Computed values

The (210) surface of ThAl2 (Fd-3m) was studied in DFT (r2SCAN), where its surface energy γ equals 1.38 J m-2.

Ta3Mn2 (I4/mmm, tetragonal) (j: 1.5, double counting: fixed, bands: r2scan, kelvin: 600) was studied in r2SCAN+DMFT at 600 K with J = 1.5 eV and a fixed double counting, paramagnetic, with an assumed rate for phonons (remark: with mostly assumed scattering), where its ρ (paramagnetic, DMFT, T = 600 K) equals 42.5 micro-ohm cm and its Seebeck coefficient S of the paramagnetic phase at T = 600 K from DMFT equals 23 μV K⁻¹.

Within DFT (r2SCAN), YNiSi3 (Cmmm, orthorhombic) is found to have a shear modulus of 93.5 GPa and a Young's modulus of 226 GPa.

Within DFT (r2SCAN), YCo3Ni2 (Cmmm, orthorhombic) is found to have a bulk modulus B of 150 GPa.

A (213) slab of VFe4Co (P4/mmm, tetragonal) was studied in DFT (r2SCAN), where its surface energy γ equals 2.80 J m-2.

Ti5NbMn4 (P4/mmm, tetragonal) was studied in DFT (r2SCAN), where its density ρ equals 6.36 g/cm^3, its formation energy with respect to competing phases equals 19 meV per atom, its cohesive energy (E_coh) equals 4.36 eV/atom and its total DOS at the Fermi energy equals 0.86 per eV per atom.

Within DFT (r2SCAN), famatinite-type Cu3SbSe4 is found to have a V/N of 22.6 Å³ per atom. When Cu3SbSe4 (I-42m) is measured, the volume is 22.59 Å³/atom (diffraction).

Within G0W0@r2SCAN, Na6Tl3In (P2_1/m, monoclinic) is found to have a τ_e at 2 eV (G₀W₀) of 4.7 fs, an electron inelastic mean free path λ at 2 eV in the G0W0 approximation of 2.5 nm, an electron inelastic mean free path λ at 5 eV in the G0W0 approximation of 0.76 nm, a quasihole lifetime at 2 eV from one-shot GW of 2.2 fs and an inelastic mean free path (IMFP) of 2 eV holes from G₀W₀ of 0.7 nm.

Within r2SCAN+DMFT at 600 K with a fixed double counting, Fe5Al4 (I4/mmm, tetragonal) is found to have a paramagnetic PF (DMFT, 600 K) of 0.0 μW/(cm K²).

Within DFT (r2SCAN), chalcopyrite ZnSiAs2 is found to have a r2SCAN phonon thermal conductivity in the a direction at 300 K from Boltzmann transport theory of 22.56 W m-1 K-1, a lattice thermal conductivity along the b axis at 300 K (BTE, r2SCAN) of 22.56 W m-1 K-1, a lattice thermal conductivity along [001] at 300 K obtained by solving the BTE with r2SCAN force constants of 20.80 W m-1 K-1, a phonon MFP at 50% of cumulative κ_L at 300 K from the Boltzmann transport equation with r2SCAN of 254.0 nm, a mean κ_lat at 300 K with no phonon–isotope scattering (r2SCAN phonon BTE) of 22.85 W m-1 K-1 and a four-phonon contribution to the total scattering rate of heat-carrying phonons at 300 K (r2SCAN) of 9.5 %. In the lab, ZnSiAs2 (I-42d) shows a thermal conductivity of 14 W/(m K) (298 K) and a thermal conductivity of 14 W/(m K) (300 K).

Within Boltzmann equation in r2SCAN+U, NiTeO3 (Pnma) (remark: without scattering by spins) is found to have a κ_L,max/κ_L,min at 300 K from the r²SCAN+U phonon BTE of 1.10, a minimum over directions of the lattice thermal conductivity κ_l at 300 K from Boltzmann transport using r2SCAN with a Hubbard U correction of 4.39 W m-1 K-1, a directionally averaged κ_L at 300 K (BTE, r2SCAN+U) of 4.56 W m-1 K-1 and an orientationally averaged lattice contribution to the thermal conductivity for a crystallite size of 20 nm at 300 K (DFT+U, r2SCAN functional) of 2.3 W m-1 K-1.

Within DFT (r2SCAN), a (0001) slab of Sc3Cu2Ga (P-3m1, trigonal) is found to have a work function Φ of 3.11 eV.

Dy2PdCu (P2_1/m, monoclinic) was studied in DFT (r2SCAN), where its unscreened plasma frequency ω_p from the r²SCAN functional equals 3.89 eV, its electrical resistivity of a square nanowire 8 nm wide at 300 K (r2SCAN) equals 31.9 micro-ohm cm, its phonon contribution to the electrical resistivity at 77 K (Ziman formula) equals 4.66 micro-ohm cm, its τ_Drude (300 K, r2SCAN) equals 14.2 fs, its r2SCAN phonon-limited TCR at 300 K equals 0.345 % per K and its ρ_max/ρ_min over crystal directions in r2SCAN equals 1.91.

MgCdSe2 (Pna21) was studied in DFT (r2SCAN), where its V/N equals 27.4 Å³ per atom.

AgIn5Te8 (P-42m, tetragonal) was studied in DFT (r2SCAN), where its electronic part of the relative permittivity at the r²SCAN level equals 9.36.

Within r2SCAN+U, Mg2Sn3O8 (P6_3mc, hexagonal) is found to have a V/N of 12.1 Å³ per atom.